{"formula": "LiSrBi", "sg": "Pnma", "case": "(100)-oriented surface, 8.1 Å thick film", "xc": "HSEsol", "remark": "doubtful: it includes the strain energy of another functional's geometry", "surface formation energy [J/m2]": 0.79}
{"formula": "InAl5P6", "sg": "C222", "case": "neutral native phosphorus interstitial (P_i), 24-atom simulation cell, with respect to the elemental phases", "xc": "vdW-DF3-opt1", "defect formation enthalpy ΔH_f [eV]": 3.22}
{"formula": "γ′-tetracobalt nitride", "expt.": "a = 3.738 Å", "xc": "r²SCAN", "a-axis lattice constant [Å]": 3.704}
{"formula": "MgPdCuO4", "sg": "Imma", "case": "Au substituting for Cu, 1 in 4", "xc": "r2SCAN+D3(BJ)", "remark": "doubtful: the moment doesn't fit the electron count, so bands are partly filled on this k-mesh", "M_tot per cell [μB]": 2.589, "largest local magnetic moment (spin contribution) [μB]": 0.674}
{"formula": "Cu2Al2S3Se", "sg": "C2", "case": "Co substituting for Cu, 1 in 8", "xc": "PBEsol", "calculated gap between the highest occupied and lowest unoccupied levels [eV]": 0.184}
{"formula": "Pt2Sn5", "case": "(10-11) film, about 8 Å thick, with Ga for the outermost Sn", "xc": "r²SCAN", "work function [eV]": 4.25}
{"formula": "TiSn3S8", "sg": "P3m1", "case": "Cl substituting for S (site 7 of 8), 1 in 24", "xc": "r2SCAN+rVV10", "ΔE_sub [eV]": -0.04}
{"formula": "MgZn3SeTe3", "sg": "R3m", "case": "neutral zinc antisite on the tellurium site (Zn_Te) (site 3 of 3), 32-site supercell", "xc": "r2SCAN0", "calculated maximum gap around the Fermi energy [eV]": 0.548, "calculated gap between the highest occupied and lowest unoccupied levels [eV]": 0.000}
{"formula": "BaTaRuAs2", "sg": "I-4m2", "case": "substitutional aluminum on the arsenic site (Al_As), 1 of 10 replaced", "xc": "r²SCAN", "electronic density of states near the Fermi level (within about 0.4 eV) [states/eV per atom]": 0.419}
{"formula": "BaPd3Ga4", "sg": "P4/mmm", "case": "substitutional gold on the palladium site (Au_Pd) (8-fold site), doped with 16.7% gold", "xc": "SG4", "electronic density of states near the Fermi level (within about 0.4 eV) [states/eV per atom]": 0.440}
{"formula": "V3Ru4Zn", "sg": "R-3m", "case": "(11-20)-oriented surface, 10.5 Å thick film", "xc": "HISS", "remark": "doubtful: it includes the strain energy of another functional's geometry", "surface formation energy [J/m2]": 2.90}
{"formula": "Ca2Zn4InGa3", "sg": "P-4m2", "case": "neutral zinc vacancy (V_Zn) (site 1 of 3), 30-atom simulation cell, with respect to the elemental phases", "xc": "PET-OMAD-S (machine-learned potential)", "defect formation enthalpy ΔH_f [eV]": 1.23}
{"formula": "LaFe3Ge2", "sg": "P6_3/mmc", "case": "neutral nitrogen at an interstitial site (N_i), 36-site supercell", "xc": "HSE12", "electronic density of states near the Fermi level (within about 0.4 eV) [states/eV per atom]": 0.333, "spin polarization around the Fermi energy [%]": -16.42, "largest local magnetic moment (spin contribution) [μB]": 3.163}
{"formula": "HfTa5W6", "sg": "Immm", "case": "(001)-oriented surface, 20.5 Å thick film", "xc": "PET-OMat-S (machine-learned potential)", "surface formation energy [J/m2]": 2.78}
{"formula": "CoPt2Ni4", "case": "(100)-oriented film, ~8 Å thick, indexed on the ordered crystal's axes, outermost Pt replaced by Pd", "xc": "PBEsol", "net spin moment [μB per atom]": 0.77}
{"formula": "Au3Sn2Ge2", "sg": "C2/m", "case": "(001)-oriented surface, 12.5 Å thick film", "xc": "HSE06", "remark": "doubtful", "electronic density of states near the Fermi level (within about 0.2 eV) [states/eV per atom]": 0.415}
{"formula": "VMo2O8", "sg": "P-3m1", "xc": "rev-vdW-DF2", "electronic density of states near the Fermi level (within about 0.4 eV) [states/eV per atom]": 0.283, "spin polarization around the Fermi energy [%]": 73.59, "largest local magnetic moment (spin contribution) [μB]": 0.812}
{"formula": "La3Ru2Cu4", "sg": "C2/m", "case": "(110)-oriented surface, 7.8 Å thick film", "xc": "PBEsol", "surface formation energy [J/m2]": 1.18}
{"formula": "Ca4PtAu", "sg": "P4/mmm", "case": "(101)-oriented surface, 12.1 Å thick film", "xc": "HSE06", "electronic density of states near the Fermi level (within about 0.2 eV) [states/eV per atom]": 0.300}
{"formula": "3R beta-CuCNS", "case": "substitutional aluminum on the carbon site (Al_C), 1 of 13 replaced", "xc": "r2SCAN+rVV10", "M_tot per cell [μB]": 1, "largest local magnetic moment (spin contribution) [μB]": 0.460}
{"formula": "MgHg2Te3", "sg": "Cc", "xc": "PET-OMat-S+D3(BJ) (machine-learned potential)", "atomic volume [Å³/atom]": 34.4}
{"formula": "CaMgBi", "case": "(100)-oriented film, ~9 Å thick, indexed on the ordered crystal's axes, outermost Ca replaced by Ba", "xc": "PBEsol+D3(BJ)", "remark": "doubtful", "work function [eV]": 3.17}
{"formula": "CsGaH4", "sg": "Pnma", "xc": "PET-OMat-S (machine-learned potential)", "atomic volume [Å³/atom]": 20.3}
{"formula": "ScTaO4 (scandium tantalate)", "sg": "I4_1/a", "xc": "PBEsol", "directionally averaged hole effective mass (harmonic mean) [m_0]": 1.591, "highest Γ-point phonon frequency of the simulation cell [cm⁻¹]": 790.9}